Computed values

| Formula | Space group | Case | Theory | Remark | Ionization potential [eV] | observed |
|---|---|---|---|---|---|---|
| AsP3 | - | 2D sheet | DFT (PBEsol) | doubtful | 5.66 | - |
| ordered Cd0.5Zn0.5S | - | (110) surface slab, thickness ≈ 10 Å, indexed as {21-30} in the underlying hexagonal cell, Te substituted for the outermost S | AM05 | - | 5.19 | - |
| SmOF (samarium oxyfluoride) | Pnma | (010) surface, thickness t = 3.7 Å | DFT (r2SCAN) | - | 5.65 | - |
| SiAs2 (silicon diarsenide) | - | neutral silicon monovacancy (site 1 of 2) in a sheet, 48-atom host supercell | hybrid DFT (HSE06) | - | 5.23 | - |
| PbSnSe2 | - | sheet | r2SCAN+rVV10 | doubtful | 5.95 | - |
| CsCaBr3 | Cmcm | (100) surface, 8.6 Å film | DFT (PBEsol) | - | 5.86 | - |
| Cu2SnS3 (dicopper tin trisulfide) | Imm2 | (010) surface, thickness t = 17.1 Å | HSEsol | doubtful: this k-mesh is coarse for a metal | 5.43 | Cu2SnS3 (Cc): ionisation energy 5.18 eV (powder, photoemission yield spectroscopy) |
| YCuSe2(11-20) surface | P3m1 | thickness t = 6.1 Å | AM05 | - | 4.48 | - |
| Mn2GeSe4(101) surface | I-42m | thickness t = 5.1 Å | DFT (PBEsol) | not the ground state | 5.09 | - |
| HgI2 | I41/amd | sheet, 2 layers | rVV10 | - | 6.22 | - |
| SrCaSi(110) surface | F-43m | thickness t = 7.8 Å | MS-PBEl | - | 3.05 | - |
| AuAsTe(010) surface | Pnma | thickness t = 9.0 Å | DFT (r2SCAN) | - | 4.89 | - |
| pucherite (BVO) | - | (010) surface, thickness t = 5.9 Å | r2SCAN+rVV10 | - | 7.70 | - |
| CdSnBi2(110) surface | I-42d | thickness t = 4.7 Å | DFT (r2SCAN) | - | 4.75 | - |
| CuGeAsSe(11-20) surface | R3m | thickness t = 3.9 Å | DFT (PBEsol) | - | 5.21 | - |
| Ba2BiSbO6 | C2/m | (010) surface, 12.0 Å film | DFT (PBEsol) | - | 5.21 | - |
| NaAg2TlSe2(11-20) surface | P-3m1 | thickness t = 4.5 Å | DFT (PBEsol) | - | 4.30 | - |
| RbMgSb | P4/nmm | (100) surface, 12.1 Å film | r2SCAN+D3(BJ) | - | 3.59 | - |
| LaY2ScO6(010) surface | Cm | thickness t = 3.7 Å | r2SCAN+D3(BJ) | - | 4.72 | - |
| KNa2VSe4(100) surface | I-42m | thickness t = 11.2 Å | LAK | - | 5.82 | - |
| RbSr2BiO5 | Immm | (100) surface, 8.5 Å film | HISS+SOC | - | 5.76 | - |
| ordered Mg0.5Zn0.5Se(100) surface | Pmn21 | thickness t = 10.2 Å | DFT (r2SCAN) | - | 6.20 | - |
| Li2O (lithia) | P42/mnm | (001) surface, thickness t = 12.2 Å | hybrid DFT (HSE06) | - | 5.83 | - |
| ZrTi2SiO8 | Cmmm | (010) surface, 9.7 Å film | HISS | - | 8.47 | - |